According to GGA-PBEsol, BaO2 (Cmcm, No. 63) has a density of 4.705 g/cm³, a mean distance to the nearest neighbour of 1.854 Å, a lattice constant a of 5.990 Å, a lattice constant b of 7.728 Å, a lattice constant c of 5.165 Å and a mean distance from the Ba site to its 8 nearest neighbours of 2.672 Å. Measurements on BaO2 (tetragonal, I4/mmm) find a density of 5.43 g/cm³.
At the PBE0-1/3 level, alpha-SnS (Pnma, No. 62) shows a computed smallest direct gap of 2.774 eV. As measured, it has a smallest direct gap of 1.28 eV (orthorhombic puckered-layer (Pmcn), 300 K, polarized reflection/transmission).